- Tl3Cs2I2Br3 in C2/m, #12: DD-RSH-CAM calculated E_g (direct) 4.733 eV
- AlGa5Sb3As3 in P3m1, #156: revPBE0 (remark: doubtful) calculated E_g (direct) 0.930 eV
- IrNbSr2O6 in Fm-3m, #225: HSE calculated E_g (direct) 3.165 eV
- ordered Cd0.5Zn0.5S0.5Se0.5 in P63mc, #186: vdW-DF-C09 calculated E_g (direct) 1.216 eV; vs measured: Cd0.5Zn0.5S0.5Se0.5 (wurtzite, P63mc): band gap 2.45 eV (film, 300 K, optical transmission)
- HfSnO4 in P4/nmm: TPSSh calculated E_g (direct) 2.295 eV
- MgHgS2 in P3m1: SCAN+rVV10 calculated E_g (direct) 1.057 eV
- wurtzite-derived β-copper gallium oxide, (010) plane strained biaxially by -1.6%: HSE calculated E_g (direct) 1.110 eV, strain-induced change in total energy 2.154 meV/atom, half-trace of the in-plane stress tensor (compression negative) -1.957 GPa; vs measured: unstrained CuGaO2 (Pna21): band gap 1.47 eV (powder, diffuse reflectance absorption edge)
- ordered W0.5Mo0.5Se0.75Te1.25 in P3m1, #156: rVV10 calculated E_g (direct) 0.758 eV